First-principles data

GeLa2MoO8 in I-4 by r2SCAN => ion-clamped dielectric constant 4.29, ionic part of the relative permittivity 12.2, refraction index 2.07, birefringence δ 0.046, reflectance R (hν < E_g) 0.121, electronic polarizability 20.4 Å³ per formula unit
C2H6K3O8P in P-1 by HSE06 => ion-clamped dielectric constant 2.21, refraction index 1.49, birefringence δ 0.059, reflectance R (hν < E_g) 0.038, electronic polarizability 16.2 Å³ per formula unit
BiO6VZn2 in P-1 by HSE06 => ion-clamped dielectric constant 4.29, refraction index 2.07, birefringence δ 0.067, reflectance R (hν < E_g) 0.122, electronic polarizability 16.2 Å³ per formula unit
BaGaTaO5 in C2/c by r2SCAN => ion-clamped dielectric constant 4.01, ionic part of the relative permittivity 17.8, refraction index 2.00, birefringence δ 0.056, reflectance R (hν < E_g) 0.111, electronic polarizability 13.8 Å³ per formula unit
Ca(HSeO3)2·H2O in P-1 by r2SCAN => ion-clamped dielectric constant 2.84, ionic part of the relative permittivity 3.37, refraction index 1.68, birefringence δ 0.074, reflectance R (hν < E_g) 0.065, electronic polarizability 14.9 Å³ per formula unit
Cu3F7Na in C2/c by HSE06 => ion-clamped dielectric constant 2.33, refraction index 1.53, birefringence δ 0.078, reflectance R (hν < E_g) 0.044, electronic polarizability 9.58 Å³ per formula unit
CuS3SbSr in P21/m by r2SCAN (remark: has imaginary modes) => ion-clamped dielectric constant 8.25, refraction index 2.87, birefringence δ 0.523, reflectance R (hν < E_g) 0.234, electronic polarizability 23.2 Å³ per formula unit, highest infrared-active longitudinal optical mode frequency 285 cm^-1
InMo4S8 in F-43m by HSE06 => ion-clamped dielectric constant 9.46, refraction index 3.08, birefringence δ 0.000, reflectance R (hν < E_g) 0.259, electronic polarizability 43.2 Å³ per formula unit
Ga2O8SbTa in Cmmm by HSE06 => ion-clamped dielectric constant 4.17, refraction index 2.04, birefringence δ 0.206, reflectance R (hν < E_g) 0.117, electronic polarizability 15.9 Å³ per formula unit
monazite-type O4PSm by HSE06 => ion-clamped dielectric constant 3.18, refraction index 1.78, birefringence δ 0.063, reflectance R (hν < E_g) 0.079, electronic polarizability 7.16 Å³ per formula unit
Al2Cs2O9P2 in P-1 by r2SCAN => ion-clamped dielectric constant 2.40, ionic part of the relative permittivity 3.76, refraction index 1.55, birefringence δ 0.015, reflectance R (hν < E_g) 0.046, electronic polarizability 19.1 Å³ per formula unit
F6GeSn2 in P-1 by r2SCAN => ion-clamped dielectric constant 3.13, ionic part of the relative permittivity 12.2, refraction index 1.77, birefringence δ 0.027, reflectance R (hν < E_g) 0.077, electronic polarizability 15.8 Å³ per formula unit
Li2O7Si3 in Pbcm by HSE06 => ion-clamped dielectric constant 2.32, refraction index 1.52, birefringence δ 0.012, reflectance R (hν < E_g) 0.043, electronic polarizability 10.4 Å³ per formula unit
O8SnZr3 in I-42m by r2SCAN => ion-clamped dielectric constant 4.94, ionic part of the relative permittivity 60.4, refraction index 2.22, birefringence δ 0.107, reflectance R (hν < E_g) 0.144, electronic polarizability 18.5 Å³ per formula unit
Ba2Cl2NiO10Te4 in P-1 by r²SCAN+U and HSE06 => ion-clamped dielectric constant 3.58, ionic part of the relative permittivity 12.3, refraction index 1.89, birefringence δ 0.242, reflectance R (hν < E_g) 0.095, electronic polarizability 39.0 Å³ per formula unit
MoO9Sc2Sr3 in C2/m by r2SCAN (remark: has imaginary modes) => ion-clamped dielectric constant 4.79, refraction index 2.19, birefringence δ 0.026, reflectance R (hν < E_g) 0.139, electronic polarizability 26.0 Å³ per formula unit, highest infrared-active longitudinal optical mode frequency 805 cm^-1
Ag2S3 in Fdd2 by HSE06 => ion-clamped dielectric constant 6.02, refraction index 2.45, birefringence δ 0.443, reflectance R (hν < E_g) 0.177, electronic polarizability 16.7 Å³ per formula unit
B2Ba2CuO6 in C2/m by r²SCAN and HSE06 => ion-clamped dielectric constant 3.22, ionic part of the relative permittivity 5.80, refraction index 1.79, birefringence δ 0.136, reflectance R (hν < E_g) 0.081, electronic polarizability 15.2 Å³ per formula unit
PrB3O6 in C2/c by r2SCAN => ion-clamped dielectric constant 3.14, ionic part of the relative permittivity 5.03, refraction index 1.77, birefringence δ 0.093, reflectance R (hν < E_g) 0.078, electronic polarizability 10.3 Å³ per formula unit
La2CuFeO6 in R-3 by r²SCAN+U and HSE06 => ion-clamped dielectric constant 8.19, ionic part of the relative permittivity 24.1, refraction index 2.86, birefringence δ 0.079, reflectance R (hν < E_g) 0.232, electronic polarizability 19.9 Å³ per formula unit
CaSi2B2O8 in P-1 by r2SCAN => ion-clamped dielectric constant 3.19, ionic part of the relative permittivity 12.7, refraction index 1.79, birefringence δ 0.014, reflectance R (hν < E_g) 0.080, electronic polarizability 10.9 Å³ per formula unit [experiment: CaSi2B2O8 (danburite): refractive index = 1.633 (single crystal, at 589 nm, mean of principal indices); CaSi2B2O8 (danburite, Pnma): size of the birefringence = 0.006 (single crystal, at 589 nm)]
B6F2Li2O9 in Cc by HSE06 => ion-clamped dielectric constant 2.22, refraction index 1.49, birefringence δ 0.062, reflectance R (hν < E_g) 0.039, electronic polarizability 13.5 Å³ per formula unit
Ag2S4ScY in P2/m by HSE06 => ion-clamped dielectric constant 6.75, refraction index 2.60, birefringence δ 0.127, reflectance R (hν < E_g) 0.197, electronic polarizability 25.7 Å³ per formula unit
ClIPb in Pnma by r²SCAN and r²SCAN+rVV10 => ion-clamped dielectric constant 6.62, ionic part of the relative permittivity 61.8, refraction index 2.57, birefringence δ 0.123, reflectance R (hν < E_g) 0.194, electronic polarizability 14.1 Å³ per formula unit
O11Se2Ta2 in R-3m by HSE06 => ion-clamped dielectric constant 3.57, refraction index 1.89, birefringence δ 0.121, reflectance R (hν < E_g) 0.095, electronic polarizability 23.4 Å³ per formula unit
B2 FK by HSE06 => ion-clamped dielectric constant 2.06, refraction index 1.44, birefringence δ 0.000, reflectance R (hν < E_g) 0.032, electronic polarizability 2.01 Å³ per formula unit [experiment: FK (Fm-3m): electronic permittivity = 1.86, refractive index = 1.38 (at 300 nm)]
KRbS in Pnma by r²SCAN and r²SCAN+rVV10 => ion-clamped dielectric constant 3.25, ionic part of the relative permittivity 4.32, refraction index 1.80, birefringence δ 0.012, reflectance R (hν < E_g) 0.082, electronic polarizability 9.71 Å³ per formula unit
FeMg2O6Ru in R3 by HSE06 => ion-clamped dielectric constant 5.92, refraction index 2.43, birefringence δ 0.001, reflectance R (hν < E_g) 0.174, electronic polarizability 15.2 Å³ per formula unit
spherocobaltite (CCoO3) by r²SCAN+U and HSE06 => ion-clamped dielectric constant 3.28, ionic part of the relative permittivity 4.11, refraction index 1.81, birefringence δ 0.225, reflectance R (hν < E_g) 0.083, electronic polarizability 4.83 Å³ per formula unit [experiment: refractive index = 1.855 (at 589 nm, in the basal plane), size of the birefringence = 0.254 (sphaerocobaltite)]
AuF12Sb2 in P-1 by HSE06 => ion-clamped dielectric constant 2.29, refraction index 1.51, birefringence δ 0.074, reflectance R (hν < E_g) 0.042, electronic polarizability 15.0 Å³ per formula unit
double perovskite O6SbSr2Y by HSE06 => ion-clamped dielectric constant 3.56, refraction index 1.89, birefringence δ 0.008, reflectance R (hν < E_g) 0.094, electronic polarizability 15.5 Å³ per formula unit
CoF2O2 in P2/c by r²SCAN+U+rVV10 and HSE06 => ion-clamped dielectric constant 2.07, ionic part of the relative permittivity 1.12, refraction index 1.44, birefringence δ 0.015, reflectance R (hν < E_g) 0.032, electronic polarizability 4.27 Å³ per formula unit